DFT results

compound	space group	case	method	atomic volume [Å^3/atom]	measured
ZrCo₃B₂	P6/mmm, hexagonal	-	hybrid DFT (HSE06)	10.0	volume 10.39 Å³/atom (diffraction)
InZnI₃	C2/m, monoclinic	-	rev-vdW-DF2	38.2	-
Cs4K2SbP	P-6m2	+2% uniaxial strain along [0001]	DFT (PBEsol)	44.9	-
Ti2MoPt	P4/mmm	-	hybrid DFT (HSE06)	15.5	-
Sr3Ge2O7	I4/mmm	-	DFT (PBEsol)	12.1	-
Nb5C4N	R-3m	-	PET-OMat-S (machine-learned potential)	11.4	-
Cr₂MoVN₄	P6̄m2, hexagonal	P6̄m2-ordered, unlike-pair fraction 9%	PET-OMat-S (machine-learned potential)	8.8	-
RuNi6Cu5	Immm	-	SevenNet-l3i5 (machine-learned potential)	11.4	-
WC-type zirconium monotelluride	-	-	WC	23.3	volume 23.68 Å³/atom (diffraction)
Rb₂ZnSnTe₄	I4̄2m, tetragonal	-	DFT (PBEsol)	34.0	-
Ge₃Se₄	C2/m, monoclinic	biaxially strained by +1.6% in the (010) plane	DFT (PBEsol)	22.7	-
Ti₃Co₂NiSi₃	Cm, monoclinic	-	SevenNet-0 (machine-learned potential)	14.6	-